First-principles data

SnCdSTe (P1, no. 1) by PBEsol → volume 25.0 Å³ per atom
CsLiCdF6 (P-31c) by PET-MAD-S 1.6 (machine-learned potential) → volume 18.2 Å³ per atom
strontium calcium oxide (SrCaO$_2$) (R$\bar{3}$m, no. 166) by PET-OMat-S+D3(BJ) (machine-learned potential) → volume 15.4 Å³ per atom
Ni8Al (I4/mmm) by PBEsol → volume 10.6 Å³ per atom
Ti3RuCoCu (I4/mmm), -1.5% biaxial strain in the (001) plane by r2SCAN → volume 13.9 Å³ per atom
copper indium oxide (CuInO$_2$) (C2, no. 5) by MACE-MPA-0 (machine-learned potential) (remark: doubtful: it relaxed to a cell whose proportions differ from the given one's by over 8%) → volume 14.7 Å³ per atom [experiment: CuInO2 (R-3m): volume = 13.60 Å³/atom (diffraction)]
Heusler GaRu$_2$Ti (Fm$\bar{3}$m, no. 225) by PBEsol → volume 13.7 Å³ per atom
zinc nitride (Zn$_3$N$_2$) (Fmmm, no. 69), -3.6% uniaxial deformation along [001] by PBEsol (remark: doubtful: it relaxed to a cell whose proportions differ from the given one's by over 8%) → volume 11.3 Å³ per atom